Calculated properties

* YLuO3 [P-3m1, No. 164], 2/2 superlattice: HSE06@PBE computed electronic band gap 5.92 eV
* ZrVSiGe [Pmm2]: PBEsol ΔH_f -0.38 eV atom⁻¹
* TiSiGe2 [P-4m2, No. 115]: r²SCAN computed electronic band gap 0.00 eV
* KLaHf2O6 [Pmm2]: PBEsol mass per unit volume 7.682 g cm⁻³, average nearest-neighbour interatomic distance 2.173 Å, length of lattice vector a 4.064 Å, b 8.219 Å, c-axis lattice parameter 4.083 Å, mean separation ⟨d⟩ between hafnium and its 6 closest neighbors 2.057 Å
* Au2CuPdIn3Sn [Pm, No. 6], 2/2 superlattice: PET-OMAD-S (machine-learned potential) compression modulus 86 GPa
* HfSi2C3 [P63mc]: PBEsol ΔH_f -0.08 eV atom⁻¹
* ZnPb4 [Ccce, No. 68]: PBEsol volume per atom 28.0 Å^3/atom
* ZrS2 (zirconium disulphide), free-standing 2D crystal, bilayer, 0° twist, S atop Zr: PBE+D3(BJ) computed electronic band gap 0.92 eV
* cubic Ag2O [Pn-3m]: r²SCAN (remark: doubtful) ΔH_f -0.18 eV atom⁻¹ [observed: formation enthalpy = -30.56 kJ/mol (298 K)]
* Pd3CoS2Te2 [P3m1, No. 156]: PET-OMat-S (machine-learned potential) highest Γ-point phonon frequency of the simulation cell 200.5 1/cm
* Ge4SSeTe2 [Pm]: rSCAN (remark: doubtful: it includes the strain energy of another functional's geometry) ΔH_f -0.08 eV atom⁻¹
* CoRhNi2Cu2 [P3m1], 2 + 2 superlattice: PET-OMat-S (machine-learned potential) volume per atom 11.9 Å^3/atom
* AuBiNCl [R3m]: LDA (remark: doubtful: it includes the strain energy of another functional's geometry) ΔH_f 0.41 eV atom⁻¹
* ordered Zr0.5Ti0.5S2 [P-3m1, No. 164]: rev-vdW-DF2 volume per atom 20.7 Å^3/atom
* GaBIn2P4 [P-4m2], 3 + 3 superlattice: PBE (remark: doubtful) conduction-band effective mass 0.17 m0
* MgZnCd2O4 [Pmma], 2 + 2 superlattice: PBEsol electronic density of states near the Fermi level (within about 0.4 eV) 0.023 states/eV per atom
* half-Heusler MnCoSb [F-43m]: optB86b-vdW (remark: doubtful: it includes the strain energy of another functional's geometry) ΔH_f -0.06 eV atom⁻¹
* Ta2CN [P-6m2, No. 187], 1/1 superlattice: MACE-MPA-0 (machine-learned potential) volume per atom 11.3 Å^3/atom
* HfZrC2 [P-6m2]: PBE volume per atom 12.8 Å^3/atom
* AlBNP [P-6m2]: r²SCANh computed electronic band gap 0.64 eV
* ordered AlSb0.25As0.75 [P3m1, No. 156]: PBEsol ΔH_f -0.32 eV atom⁻¹
* SbBiSeTe2, free-standing 2D crystal, parallel bilayer, Te-on-Te stacking: r²SCAN+rVV10 (remark: doubtful) E_vac − E_VBM 5.16 eV
* As2SSeI2 [Pmn21]: PET-MAD-S 1.6+D3(BJ) (machine-learned potential) highest Γ-point phonon frequency of the simulation cell 365.5 1/cm
* LaYH2O4 [Pm], 1 + 1 superlattice: r²SCAN conduction-band effective mass 0.59 m0
* CsSnP [P63mc, No. 186]: r²SCAN mass per unit volume 4.616 g cm⁻³, average nearest-neighbour interatomic distance 2.935 Å, length of lattice vector a 4.096 Å, c-axis lattice parameter 13.99 Å, mean separation ⟨d⟩ between cesium and its 3 closest neighbors 3.473 Å
* LiBiS2 [P4/mmm, No. 123]: PBE+D3(BJ) volume per atom 21.0 Å^3/atom
* PbZrO3 (lead zirconium oxide) [P4mm, No. 99]: PBE reciprocal of the direction-averaged inverse hole effective mass 0.546 m0
* ordered ZrSi0.5Ge0.5O4 [I-4, No. 82]: r²SCAN (remark: doubtful) conduction-band effective mass 1.86 m0
* Ta2NbVC2 [P3m1], 1 + 1 superlattice: PBEsol electronic density of states near the Fermi level (within about 0.4 eV) 0.462 states/eV per atom
* C (carbon), free-standing 2D crystal, parallel bilayer, C-on-C stacking: rev-vdW-DF2 (remark: doubtful) work function 4.42 eV
* trigonal lithium metaniobate: PBEsol mass per unit volume 4.684 g cm⁻³, average nearest-neighbour interatomic distance 1.914 Å, length of lattice vector a 5.127 Å, mean separation ⟨d⟩ between niobium and its 6 closest neighbors 1.997 Å [observed: density = 4.64 g/cm³ (trigonal 3m, single crystal), a = 5.152, c = 13.869 Å (293 K, diffraction)]
* SnTe2 (tin ditelluride), free-standing 2D crystal: r²SCAN+D3(BJ) (remark: doubtful) electronic density of states near the Fermi level (within about 0.2 eV) 0.378 states/eV per atom